Thermal expansion at 300 K: calculated and measured

α-TeO2 (P41212): calculated: r2SCAN 15.4 10⁻⁶/K | experiment: 4.9 10⁻⁶/K (tetragonal, single crystal, along c); 5.5 10⁻⁶/K (paratellurite, single crystal, along c, 293 K); 15 10⁻⁶/K (tetragonal, single crystal, along a)
NbO (Pm-3m): calculated: PBEsol, quasi-harmonic to first order 5.2 10⁻⁶/K; PBEsol, fully quasi-harmonic 5.4 10⁻⁶/K; r2SCAN 5.4 10⁻⁶/K; PET-OMAD-S (machine-learned potential) 5.584 10⁻⁶/K; PBEsol 4.956 10⁻⁶/K | experiment: 4.8 10⁻⁶/K (295 to 1123 K, quoted in a table)
ZnTe (F-43m): calculated: r2SCAN+rVV10 8.2 10⁻⁶/K; PBE 10.04 10⁻⁶/K; LDA 7.618 10⁻⁶/K; PET-OMAD-S (machine-learned potential) 8.342 10⁻⁶/K; PBEsol 8.098 10⁻⁶/K | experiment: 8.2 10⁻⁶/K (300 K); 8.3 10⁻⁶/K; 8.19 10⁻⁶/K (cubic, 283 K); 8.29 10⁻⁶/K (cubic, 300 K)
cobalt blue (CoAl2O4): calculated: a learned potential, quasi-harmonic to first order, on a structure that the potential relaxed and DFT didn't 5.2 10⁻⁶/K | experiment: 8.7 10⁻⁶/K (spinel, listed for 800 °C); 8.52 10⁻⁶/K (298 to 1273 K); 8.5 10⁻⁶/K (spinel); 8.72 10⁻⁶/K (powder, 298 to 1273 K, high-temperature X-ray diffraction)
rock-salt MgS (Fm-3m): calculated: r2SCAN 14.92 10⁻⁶/K; PBE 16.32 10⁻⁶/K; PBEsol 14.94 10⁻⁶/K; PET-OMAD-S (machine-learned potential) 19.52 10⁻⁶/K; LDA 14.21 10⁻⁶/K | experiment: 14.6 10⁻⁶/K (cubic)
Mn (I-43m): calculated: r2SCAN 17.9 10⁻⁶/K | experiment: 22.8 10⁻⁶/K (complex cubic, 293 to 373 K); 22 10⁻⁶/K (cubic (complex), 298 K)
BaB6 (Pm-3m): calculated: PBE 4.83 10⁻⁶/K; PBEsol 4.537 10⁻⁶/K; PET-OMAD-S (machine-learned potential) 1.801 10⁻⁶/K | experiment: 6.5 10⁻⁶/K; 6.8 10⁻⁶/K (293 to 1073 K); 6.47 10⁻⁶/K (CaB6 type)
NaCl-type KI: calculated: PBEsol 40.85 10⁻⁶/K; LDA 33.27 10⁻⁶/K; PET-OMAD-S (machine-learned potential) 38.99 10⁻⁶/K; PBE 44.96 10⁻⁶/K | experiment: 43 10⁻⁶/K (313 K); 42.6 10⁻⁶/K (313 K); 40 10⁻⁶/K (300 K); 41.2 10⁻⁶/K (300 K)
millerite (NiS) (R3m): calculated: PET-OMAD-S (machine-learned potential) 10.28 10⁻⁶/K; PBEsol 10.64 10⁻⁶/K | experiment: 14.5 10⁻⁶/K (295 K)
C40 CrSi2 (P6222): calculated: PBEsol 7.53 10⁻⁶/K; r2SCAN 7.5 10⁻⁶/K; PET-OMAD-S (machine-learned potential) 7.837 10⁻⁶/K | experiment: 13 10⁻⁶/K (hexagonal); 12.9 10⁻⁶/K (C40, 298 to 973 K)
zinc-blende AlP: calculated: PBE 3.588 10⁻⁶/K; r2SCAN, quasi-harmonic to first order 3.5 10⁻⁶/K; LDA 2.735 10⁻⁶/K; PBEsol 2.889 10⁻⁶/K; r2SCAN 3.5 10⁻⁶/K | experiment: 4.5 10⁻⁶/K (300 K)
RuO2 (P42/mnm): calculated: PET-OMAD-S (machine-learned potential) 2.914 10⁻⁶/K; PBEsol 3.153 10⁻⁶/K; r2SCAN 4.6 10⁻⁶/K | experiment: 3.6 10⁻⁶/K (polycrystal, 293 K)